{"compound": "columbium carbide", "space_group": "I4/mmm", "system": "substitutional N on the C site (N(C)), biaxial ε∥ = +1.6% on (001), doping level 1/16", "method": "vdW-DF-C09", "remark": "doubtful: it includes the strain energy of another functional's geometry", "ΔE_sub [eV]": -1.8}
{"compound": "TaNbSe8", "space_group": "P422", "method": "r²SCAN+D3(BJ)-ATM", "D(EF) [states/eV per atom]": 0.241}
{"compound": "intermetallic Ag₃Al(100) surface", "space_group": "I4/mmm", "system": "4.0 Å thick film", "method": "PET-OMAD-S (machine-learned potential)", "surface energy γ [J m⁻²]": 1.2}
{"compound": "Bi₂TeSe₂", "space_group": "C2/m", "method": "PBE+D3(BJ)", "cell volume per atom [A^3/atom]": 30, "expt.": "Bi2TeSe2 (R-3m): volume 29.43 Å³/atom (diffraction)"}
{"compound": "CuPt-ordered GaInAs₂", "space_group": "R3m", "system": "neutral In vacancy defect (v(In)), 28-atom cell, chemical potentials of the pure elements", "method": "SevenNet-l3i5 (machine-learned potential)", "E_f [eV]": 1.7}
{"compound": "SnPb₂Ge₃ (tin lead germanide)", "space_group": "I4̄m2", "system": "(100) face, 4.5 Å thick film", "method": "LDA", "calculated band gap [eV]": 0.4}
{"compound": "HfZrN₂ (hafnium zirconium nitride)", "space_group": "P4/nmm", "system": "substitutional O on the N site (O(N)) (next to 1 Hf and 5 Zr), sublattice concentration 1/16", "method": "GGA-PBEsol", "cell length a [Å]": 3.198, "lattice parameter c [Å]": 9.048, "average bond length at the dopant site (6 nearest neighbors) [Å]": 2.319, "atomic volume change ΔΩ/Ω0 [%]": 0.036}
{"compound": "chalcopyrite copper indium selenide", "system": "substitutional Ti on the In site (Ti(In)), Ti doping level: 25%", "method": "GGA-PBE", "total magnetization of the cell [Bohr magnetons]": 0.958, "maximum local spin moment [Bohr magnetons]": 0.767}
{"compound": "tantalum heminitride(101̄0) surface", "space_group": "P3̄m1", "system": "13.4 Å thick film", "method": "GGA-PBE", "surface energy γ [J m⁻²]": 3.0}
{"compound": "GeSb₂Se₂Te₂", "system": "neutral Se vacancy defect (v(Se)) (next to 3 Sb) in a sheet, 28-atom cell, chemical potentials of the pure elements", "method": "LAK", "remark": "doubtful: it includes the strain energy of another functional's geometry", "E_f [eV]": 1.4}
{"compound": "α-Ta2C", "space_group": "P-3m1", "system": "(10-10) surface, 10.7 Å film", "method": "GGA-PBE", "DOS near EF (about ±0.2 eV) [states/eV per atom]": 0.669}
{"compound": "gallium bismide(001) surface", "space_group": "P4/nmm", "system": "4.7 Å thick film", "method": "SCAN", "remark": "doubtful: it includes the strain energy of another functional's geometry", "surface energy γ [J m⁻²]": 0.2}